DFT results

Formula, Space group, Case, observed, Method, Result
ordered Ba0.2Sr0.8O, R3m, -, -, DFT-r2SCAN, enthalpy of formation -2.9 eV atom⁻¹
BiH2InO4, Cm, -, -, DFT-HSE06, "calculated smallest direct band-gap energy E_g,dir 3.35 eV"
CaMgO4Ti, Pnma, -, -, DFT-r2SCAN, atomic volume 13 Å3/atom
MgZn4Se5, Pmn21, -, -, DFT-HSE06, "calculated smallest direct band-gap energy E_g,dir 2.41 eV"
Ba2Y3Te6, C2/m, (131) surface, -, r2SCAN+rVV10, workfunction 3.0 eV
Al2NiTe4, R-3m, -, -, r2SCAN+rVV10, calculated E_gap 0.7 eV
B8Pb2Sc3Ta2, Pmmm, -, -, DFT-r2SCAN, density ρ 8.50 g/cc; energy above the lowest-energy combination of other phases 74 meV per atom; E_coh per atom 6.30 eV atom⁻¹; DOS at E_F 0.18 per eV per atom
bismuth orthosilicate (Bi4Si3O12), I-43d, -, "optical gap 4.35 eV (single crystal, transmission cut-off wavelength)", DFT-HSE06, "calculated smallest direct band-gap energy E_g,dir 5.40 eV; calculated band gap with SOC 4.73 eV"